At the GGA-PBEsol level, Ga$_4$NP$_2$As [P3m1, No. 156] (P3m1-ordered, unlike-pair fraction 30%) shows an energy relative to the P3m1 order with 20% unlike pairs of -0.363 meV/atom. According to B1WC, CoBaSe$_2$O$_8$ [R$\bar{3}$, No. 148] (120-degree spiral spin configuration) has a theoretical band gap of 3.4 eV. According to optPBE-vdW, BrI [Cmcm, No. 63] (remark: doubtful: it relaxed to a cell whose proportions differ from the given one's by over 8%) has a hole mass (harmonic mean over directions) of 1.566 m_e. At the HSE06+D3 level, TeO2 [Ima2] shows a theoretical smallest direct gap of 4.096 eV. Experiment gives TeO2 (alpha-TeO2 (paratellurite), P41212) a smallest direct gap of 3.79 eV (powder, diffuse reflectance spectroscopy). At the AM05 level, K$_6$OSe$_2$ [P$\bar{3}$m1, No. 164] (strained +1.5% in shear between [1$\bar{1}$00] and [0001]) shows a theoretical smallest direct gap of 1.669 eV. According to HSE, Co$_3$N [P6$_3$22, No. 182] ((10$\bar{1}$0) biaxial strain, ε = -1.6%) has a net magnetic moment of 1.0 μB/atom. According to HSE06@PBE, Al$_3$GaZn$_2$O$_8$ [Cm, No. 8] has a theoretical smallest direct gap of 4.282 eV. According to GGA-PBEsol, Mg$_3$TeSe$_2$ [Immm, No. 71] ((010) biaxial strain, ε = -2%) has a hole mass (harmonic mean over directions) of 0.416 m_e, an energy relative to the unstrained cell of 7.915 meV/atom and a mean in-plane stress, positive in tension of -2.976 GPa. At the PET-OMat-S (machine-learned potential) level, Sn$_2$In$_2$Ag$_3$ [I4mm, No. 107] ((001) biaxial strain, ε = +1%) shows an energy relative to the unstrained cell of 0.534 meV/atom and a mean in-plane stress, positive in tension of 0.373 GPa. At the HSE level, SnNb$_3$S$_5$Se$_3$ [P3m1, No. 156] (at a pressure of 1 GPa) shows a density of states within about 0.4 eV of the Fermi level of 0.381 states/eV per atom. According to r²SCAN, Cd$_6$Zn$_3$MgS$_2$Te$_8$ [P1, No. 1] has a volume of 31 Å³/atom. At the GAM level, ZnMg3CsPAs2 [Pmm2] shows a lowest optical phonon at the zone centre (negative if imaginary) of -40.85 cm⁻¹, an onset of strong absorption (10 per μm) of 2.222 eV, a reflectance at 589 nm of 32.41 %, a refractive index at 589 nm of 3.604, an extinction coefficient at 589 nm of 0.364 and a refractive index at 193 nm of 1.026. At the HSE12 level, Au$_2$In$_3$Cu$_2$ [C2/m, No. 12] shows a density of states within about 0.2 eV of the Fermi level of 0.258 states/eV per atom. At the PET-OMat-S (machine-learned potential) level, AgNi$_3$Ti$_8$ [P4/mmm, No. 123] shows a volume of 15 Å³/atom. According to r²SCAN, Ni$_4$Cu$_4$Ru [I4/mmm, No. 139] has a volume of 11 Å³/atom. At the MACE-MPA-0 (machine-learned potential) level, Ba3IrO6 [Fm-3m] shows a lowest optical phonon at the zone centre (negative if imaginary) of -141.0 cm⁻¹. At the MACE-MPA-0 (machine-learned potential) level, ScInGa2Se6 [Imm2] shows a lowest optical phonon at the zone centre (negative if imaginary) of -131.3 cm⁻¹. According to GGA-PBEsol, Mn3CoNi4 [P4/mmm] has a density of states within about 0.2 eV of the Fermi level of 1.364 states/eV per atom, a spin polarisation near the Fermi level of 10.76 %, a largest spin moment on one atom of 1.742 μB and an orbital moment of the most magnetic element of 0.079 μB. At the GGA-PBEsol level, HgSrAs [P$\bar{6}$m2, No. 187] (constrained to the SrAuAs lattice) shows a density of states within about 0.2 eV of the Fermi level of 0.547 states/eV per atom, a mean Fermi velocity of 5.300 10⁵ m/s, an elastic constant C11 of 105.1 GPa, an elastic constant C12 of 107.7 GPa, an elastic constant C13 of 37.42 GPa and an elastic constant C33 of 78.09 GPa. According to GW (G0W0 from r2SCAN), stannite ZnCu$_2$SiTe$_4$ [I$\bar{4}$2m, No. 121] ((110) biaxial strain, ε = +1.5%) has a theoretical smallest direct gap of 0.876 eV. Measurements on unstrained ZnCu2SiTe4 (tetragonal, I-42m) find a band gap of 1.47 eV. At the PET-OMat-S (machine-learned potential) level, TaLi$_3$O$_4$ [Pm, No. 6] shows an energy relative to the Pmn21 order of 181.9 meV/atom. At the r2SCAN+D3(BJ) level, Au$_2$ClF$_3$ [P$\bar{1}$, No. 2] (remark: doubtful) shows a mean electron effective mass of 1.01 m_e. At the LDA level, Pt$_2$VGe [I4/mmm, No. 139] (remark: not the ground state) shows a density of states within about 0.2 eV of the Fermi level of 0.784 states/eV per atom, a mean Fermi velocity of 3.764 10⁵ m/s, a spin polarisation near the Fermi level of 22.65 % and a largest spin moment on one atom of 1.057 μB. According to r2SCAN-L, Na$_6$H$_2$ClF$_3$ [Cm, No. 8] (remark: doubtful: it includes the strain energy of another functional's geometry) has a formation energy of -1.8 eV/atom. At the r²SCAN level, BiLuBa$_2$O$_6$ [C2/m, No. 12] shows a formation energy of -2.7 eV/atom. According to HLE17, Rh$_3$Ti [Pm$\bar{3}$m, No. 221] (strained +1.8% in shear between [110] and [001]) has a density of states within about 0.2 eV of the Fermi level of 0.996 states/eV per atom and a mean Fermi velocity of 3.822 10⁵ m/s. According to GW (G0W0 from r2SCAN), C10H8BrN3O2 [P21/m] has a theoretical band gap of 4.9 eV. According to MACE-MPA-0 (machine-learned potential), Co$_5$Ir$_3$ [Pmm2, No. 25] has a volume of 12 Å³/atom. At the GGA-PBEsol level, GaNaTe2 [P-4m2, tetragonal] shows a median energy of the optical transitions of 4.044 eV. At the PET-MAD-S 1.6 (machine-learned potential) level, Au$_2$GeSe$_3$ [Cc, No. 9] shows a volume of 25 Å³/atom. At the r2SCAN+D3(BJ) level, rhombohedral S [R-3] shows a volume of 23 Å³/atom. When it is measured, the volume is 23.56 Å³/atom (183 K, diffraction). According to r²SCAN, Nb$_6$Mg$_3$O$_{11}$ [P$\bar{3}$m1, No. 164] (+1.5% biaxial (10$\bar{1}$0) strain at constant perpendicular cell length) has an energy relative to the unstrained cell of 6.971 meV/atom and a mean in-plane stress, positive in tension of 6.533 GPa.